Calculated properties

* AuCoNi2Sn4 intermetallic (space group P2/m, monoclinic): PET-OMat-S (machine-learned potential) V/N 19 Å^3/atom
* Ga2S3 (gallium sulfide) (space group R-3, rhombohedral): r2SCAN calculated energy band gap 0.8 eV [lab value: Ga2S3 (monoclinic, Cc): band gap = 3.05 eV (single crystal, 300 K, thermoreflectance)]